{"formula": "AlCsH2(100) surface", "sg": "#63", "case": "5.9 Å thin film", "xc": "HSE06", "theoretical band gap [eV]": 0.88}
{"formula": "CrO4Sn(100) surface", "sg": "#119", "case": "7.6 Å thin film", "xc": "r²SCAN+rVV10", "theoretical band gap [eV]": 0.59}
{"formula": "Sb2Te3", "sg": "#164", "case": "2D sheet, 2-layer slab", "xc": "HSE06+D3", "theoretical band gap [eV]": 0.84, "experiment": "bulk Sb2Te3 (layered quintuple-layer structure, R-3m): band gap 0.2 eV (scanning tunneling spectroscopy)"}
{"formula": "ordered Ga0.5Al0.25In0.25Se0.5S0.5", "sg": "#8", "xc": "GW (G₀W₀@PBEsol)", "theoretical band gap [eV]": 1.78}
{"formula": "CuGaIrZn(100) surface", "sg": "#119", "case": "7.6 Å thin film", "xc": "HSE06", "theoretical band gap [eV]": 0.00}
{"formula": "ordered HfTe0.5Se3.5", "sg": "#6", "xc": "r²SCAN+SOC", "theoretical band gap [eV]": 0.00}
{"formula": "GaSb", "sg": "R-3m", "case": "(0001) surface, 14.2 Å film", "xc": "HSE06", "theoretical band gap [eV]": 0.00, "experiment": "bulk GaSb (zincblende, F-43m): band gap 0.7 eV (300 K)"}
{"formula": "BC3Co8", "sg": "#12", "xc": "HSE06", "theoretical band gap [eV]": 0.00}
{"formula": "IrMg2Si2", "sg": "#127", "xc": "HSE12s+SOC", "theoretical band gap [eV]": 0.00}
{"formula": "CaGa2SiN4", "sg": "I-42m", "case": "(100) surface, 7.4 Å film", "xc": "TASK", "theoretical band gap [eV]": 1.21}
{"formula": "SnO2", "sg": "P42/nmc", "xc": "HSE12", "theoretical band gap [eV]": 3.24, "experiment": "SnO2 (rutile, P42/mnm): band gap 3.7 eV"}
{"formula": "Ag4Au(110) surface", "sg": "#139", "case": "8.1 Å thin film", "xc": "MS0", "theoretical band gap [eV]": 0.00}
{"formula": "Sc5Co", "sg": "C2/m", "case": "(100) surface, 5.1 Å film", "xc": "HSE06", "theoretical band gap [eV]": 0.00}
{"formula": "InN3Sc2(010) surface", "sg": "#15", "case": "14.4 Å thin film", "xc": "HISS", "theoretical band gap [eV]": 1.83}
{"formula": "ordered PbSe0.5Te0.5(100) surface", "sg": "#59", "case": "13.3 Å thin film", "xc": "HSE12", "theoretical band gap [eV]": 1.28, "experiment": "bulk PbSe0.5Te0.5 (alloy, Fm-3m): band gap 0.3 eV (300 K, optical gap)"}
{"formula": "clinopyroxene CaGe2O6Zn(001) surface", "case": "5.2 Å thin film", "xc": "HSE06", "theoretical band gap [eV]": 4.02}
{"formula": "Ga3HfTl6Zr2", "sg": "#69", "xc": "HSE06", "theoretical band gap [eV]": 0.00}
{"formula": "Ba2GaSn6", "sg": "Fm-3m", "case": "(110) surface, 7.2 Å film", "xc": "HSE06", "theoretical band gap [eV]": 0.00}
{"formula": "LaP2Ru2(101) surface", "sg": "#139", "case": "3.8 Å thin film", "xc": "vdW-DF-cx", "theoretical band gap [eV]": 0.00, "experiment": "bulk LaP2Ru2 (I4/mmm): band gap 0 eV (a metal, no gap)"}
{"formula": "Cu7Pd2(11-20) surface", "sg": "#162", "case": "9.0 Å thin film", "xc": "HISS", "theoretical band gap [eV]": 0.00}
{"formula": "AgCuMgZn6", "sg": "#8", "xc": "HSE06", "theoretical band gap [eV]": 0.00}
{"formula": "F3Y(0001) surface", "sg": "#165", "case": "3.5 Å thin film", "xc": "HISS+SOC", "theoretical band gap [eV]": 9.44}
{"formula": "Fe2Ir", "sg": "#63", "xc": "HSE06", "remark": "not the ground state", "theoretical band gap [eV]": 0.00}
{"formula": "CaPd2Sn", "case": "(001)-oriented film, approximately 11 Å thick, indexed in the unit cell of the ordered structure", "xc": "HSE12", "theoretical band gap [eV]": 0.00}
{"formula": "AgCePb", "sg": "#186", "xc": "HSE06", "theoretical band gap [eV]": 0.00}
{"formula": "InAlSbAs", "sg": "P3m1", "xc": "HISS", "theoretical band gap [eV]": 0.91}
{"formula": "CdCo2F6", "sg": "P-31m", "case": "(10-10) surface, 13.4 Å film", "xc": "HSEsol", "theoretical band gap [eV]": 3.68}
{"formula": "Al5CoCu2Rh2(010) surface", "sg": "#38", "case": "8.3 Å thin film", "xc": "r2SCAN", "theoretical band gap [eV]": 0.00}
{"formula": "Sc4Al2As5Se", "sg": "P1", "xc": "HISS", "theoretical band gap [eV]": 0.00}
{"formula": "AsGaIn2P2(100) surface", "sg": "#119", "case": "6.1 Å thin film", "xc": "HSE06", "theoretical band gap [eV]": 0.85}
{"formula": "Cl6GeMnTl2", "sg": "#148", "xc": "BEEF-vdW", "remark": "not the ground state", "theoretical band gap [eV]": 1.44}
{"formula": "LaPdSb2", "case": "(100) film, about 9 Å thick, with Sn for the outermost Sb", "xc": "r2SCAN", "theoretical band gap [eV]": 0.00}